Simulation summary

C32H26N2O4 (P-1) was studied in r2SCAN+D3(BJ) (remark: doubtful: the cell isn't fully relaxed), where its calculated E_g^dir equals 0.987 eV. BaCaCd2Bi4 (Imma) was studied in BEEF-vdW (remark: doubtful), where its near-Fermi-level density of states (DOS, window half-width ≈ 0.4 eV) equals 0.314 states/eV per atom. RhPt5Ni4 (P4/mmm) was studied in DFT-HSE06, where its total magnetic moment per atom equals 0.8 μB per atom. Within MACE-MPA-0 (machine-learned potential), Cs2MgPb (Cmcm) is found to have a volume of 49 Å^3/atom. Within DFT (LDA), Ag3Cu5 (P2/m) (-1.5% biaxial strain in the (001) plane) (remark: doubtful: the k-mesh, or the interpolation on it, may be too coarse) is found to have a near-Fermi-level density of states (DOS, window half-width ≈ 0.2 eV) of 0.294 states/eV per atom. Within PET-OMAD-S (machine-learned potential), Ti5WZn2 (I4/mmm) (remark: doubtful: the cell is unstable against strain in DFT) is found to have a shear modulus (VRH average) of 24.72 GPa, a VRH Young's modulus of 69.46 GPa, a C11 of 203.0 GPa, a C12 of 64.87 GPa, a C13 of 106.0 GPa and a C33 of 140.5 GPa. Pb3Cd3SeTe5 (Cm) was studied in DFT-PBEsol, where its formation enthalpy equals -0.3 eV atom⁻¹. Within DFT-HSE06, bismuth antimonate (BiSbO4) (I4_1/amd) is found to have a calculated E_g^dir of 3.639 eV and a hole effective mass (harmonic mean over directions) of 0.673 m0. PbHg3Te4 (P-43m) was studied in MACE-MPA-0 (machine-learned potential) (remark: without LO-TO splitting), where its ω_max(Γ) equals 101 1/cm. CsBe2I5 (C2) was studied in DFT-r2SCAN, where its shear modulus (VRH average) equals 6.27 GPa, its VRH Young's modulus equals 15.56 GPa, its isotropic Poisson ratio (VRH) equals 0.242, its longitudinal acoustic velocity (polycrystalline average) equals 2.096 km/s and its S-wave velocity of the polycrystalline material equals 1.223 km/s. Within rev-vdW-DF2, GaIn3P2Sb2 (Pm) is found to have a formation enthalpy of -0.1 eV atom⁻¹. In the lab, unstrained FeCo2Ga (Fm-3m) shows a volume of 11.80 Å³/atom (diffraction). FeCo2Ga (Fm-3m) (+0.8% biaxial strain in the (001) plane) was studied in PET-OMat-S (machine-learned potential), where its volume equals 12 Å^3/atom. Within evGW@r2SCAN, (pentafluorophenyl)silver(I) (AgC6F5) (Cmcm) (+3.38% shear strain between [001] and [100]) is found to have a calculated E_g^dir of 6.143 eV. Within DFT-PBEsol, Na2HfF6 (P-31m) is found to have a density ρ of 4.510 g/cm3, a cell length a of 5.485 Å and a c-axis lattice parameter of 4.783 Å. Ti4FeCo3 (I4/mmm) (I4/mmm order with 50% unlike pairs) was studied in BEEF-vdW, where its near-Fermi-level density of states (DOS, window half-width ≈ 0.4 eV) equals 0.895 states/eV per atom, its near-E_F spin polarization equals 29.40 % and its largest on-site spin moment equals 0.857 μ_B. Within DFT-PBEsol, MgSc2Se2Te2 (C2) is found to have a Θ_D (elastic) of 138.7 K.